Calculated properties

crystal  space group  system  functional  remark  result  lab value
orthorhombic GeSi3  Pmm2, orthorhombic  at 1 GPa  GFN1-xTB (tight binding)  doubtful: the gap is so narrow that the bands may be inverted  electron effective mass 0.33 m0  -
rhombohedral TiSrO3  R3m, rhombohedral  -  PBEsol  -  static dielectric constant κ 424.2  TiSrO3 (cubic, Pm-3m): static permittivity = 300
rhombohedral Ga2PtIrSc4  R-3m, rhombohedral  -1.6% biaxial strain in the (0001) plane  AM05  -  density of states within about 0.2 eV of the Fermi energy 0.500 states/eV per atom  -
orthorhombic Al2InYN4  Pmmm, orthorhombic  -  PBEsol  -  lattice constant a 3.181 Å; cell parameter along the b axis 4.528 Å; cell length c 6.270 Å; volumetric mass density 5.768 g/cm3; mean nearest-neighbour (NN) spacing 2.222 Å; shortest Al nearest-neighbour distance 2.216 Å  -
wurtzite AlSb  -  -  PET-OMAD-S+D3(BJ) (machine-learned potential)  -  cell volume per atom 28.2 Å³/atom  AlSb (F-43m): volume = 28.86 Å³/atom (diffraction)
monoclinic Mo2ZrHfO8  P2/m, monoclinic  -  PBE  -  formation energy -2.48 eV per atom  -
rhombohedral Na2Sb4O11  R-3c, rhombohedral  -1% biaxial strain in the (10-10) plane  r2SCAN  -  cell volume per atom 11.6 Å³/atom  -
orthorhombic Al4TaTi  Amm2, orthorhombic  -  r2SCAN  -  density of states within about 0.2 eV of the Fermi energy 0.519 states/eV per atom  -
rhombohedral Al10TaNb  R-3, rhombohedral  -  PET-OMAD-S (machine-learned potential)  -  elastic constant C44 98.64 GPa; Hill-averaged Poisson ratio 0.186; polycrystalline longitudinal sound velocity 6.691 km/s; polycrystalline shear wave velocity 4.154 km/s; θD from the mean sound velocity 542.1 K  -
cubic ZrNbCaSrO6  F-43m, cubic  -  r2SCAN  -  volumetric mass density 5.005 g/cm3; mean nearest-neighbour (NN) spacing 2.184 Å; lattice constant a 8.149 Å; average distance from the Nb site to its 6 nearest neighbors 2.001 Å  -
monoclinic PdCuAu  P2/m, monoclinic  +1.2% shear strain between [100] and [010]  PBEsol  -  mean nearest-neighbour (NN) spacing 2.588 Å; shortest Au nearest-neighbour distance 2.675 Å; distance from Au to its farthest first-shell neighbor 2.899 Å  -
monoclinic Pb2SiGe3  Cm, monoclinic  -  PET-OMat-S (machine-learned potential)  -  formation energy 0.25 eV per atom  -
monoclinic Ag2GeO2  C2/c, monoclinic  +2% uniaxial strain along [001]  PBEsol  -  cell volume per atom 15.2 Å³/atom  -
rhombohedral Si5C4Ge  R3m, rhombohedral  at 5 GPa  r2SCAN  -  computed band gap 0.00 eV  -
orthorhombic HfSnSi2O8  Imm2, orthorhombic  -  r2SCAN  -  harmonic average of the effective mass of holes over crystal directions 1.604 m0  -
orthorhombic NbWO4  Cmmm, orthorhombic  -  MACE-MPA-0 (machine-learned potential)  doubtful: it relaxed to a cell whose proportions differ from the given one's by over 8%  softest optical mode frequency at q = 0 (negative if unstable) -74.03 cm^-1  -
tetragonal Ag3Cu2Au3  P-4m2, tetragonal  -3% biaxial strain in the (001) plane  EAM (force field)  -  cell volume per atom 15.5 Å³/atom  -
tetragonal In4Cu  I4/mmm, tetragonal  -1.5% uniaxial strain along [100]  PET-OMAD-S (machine-learned potential)  -  energy relative to the unstrained structure 0.374 meV per atom; uniaxial stress (+ tensile, − compressive) -0.405 GPa  -
C15 Bi2Cs  -  -  r2SCAN+rVV10  -  computed band gap 0.00 eV  band gap = 0 eV (a metal, no gap)
tetragonal Sn2CdMgAs4  I-4, tetragonal  -  HSE06@PBE  -  computed band gap 0.69 eV  -
cubic Ge3N4  I-43d, cubic  -1.5% biaxial strain in the (110) plane  PBE  -  volumetric mass density 5.726 g/cm3; mean nearest-neighbour (NN) spacing 1.849 Å; shortest Ge nearest-neighbour distance 1.847 Å; distance from Ge to its farthest first-shell neighbor 1.861 Å; perpendicular strain ε⊥ along the (110) normal 0.838 %  unstrained Ge3N4 (hexagonal): density = 5.25 g/cm³ (powder, 298 K)
tetragonal Ni3Co3RuFe  P-4m2, tetragonal  +2% uniaxial strain along [100], other dimensions held  PBE  -  magnetic moment 1.32 Bohr magnetons per atom  -
tetragonal SnCuO2  P4mm, tetragonal  on the lattice of CdSnO2  LDA+U  -  density of states within about 0.2 eV of the Fermi energy 0.514 states/eV per atom; mean Fermi velocity ⟨vF⟩ 2.752 10⁵ m/s  -
trigonal SnCe2O6  P-3m1, trigonal  -  HSE06  -  computed Eg^dir 3.215 eV  -